Simulation summary

## Mg₅Se₃STe [Cm]
r2SCAN meta-GGA results
V/N: 21.0 Å³/atom

## Ge₂SeTe [Cm]
r2SCAN meta-GGA results
V/N: 25.8 Å³/atom

## BaInAlTe4 [P4/nbm]
r2SCAN meta-GGA results
V/N: 38.2 Å³/atom

## CsAlSe2 [Ama2]
PET-MAD-S 1.6+D3(BJ) (machine-learned potential) results
V/N: 37.1 Å³/atom

## US₂Cl₂ [R3̄m]
LDA+U results
V/N: 25.3 Å³/atom

## Cu12AlSn3 [P-6m2]
PET-OMat-S (machine-learned potential) results
V/N: 13.9 Å³/atom

## CuSbTe [Pnma]
r2SCAN meta-GGA results
V/N: 28.4 Å³/atom

## Cr₃PtAu₄ [Cmmm]
PET-OMat-S (machine-learned potential) results
remark: not the ground state
V/N: 16.7 Å³/atom

## SrCa₃Pd₄Cu₂Ge₆ [Cm]
r2SCAN meta-GGA results
V/N: 19.7 Å³/atom

## MgZnIn₂As₂Se₂ [Pm]
GGA-PBEsol results
V/N: 26.4 Å³/atom

## zinc-blende aluminum monophosphide
GGA-PBEsol results
V/N: 20.5 Å³/atom

## Ca₂Mn₃O₈ [C2/m]
HSE06 hybrid DFT results
remark: not the ground state
V/N: 11.4 Å³/atom
measured: volume = 11.53 Å³/atom (diffraction)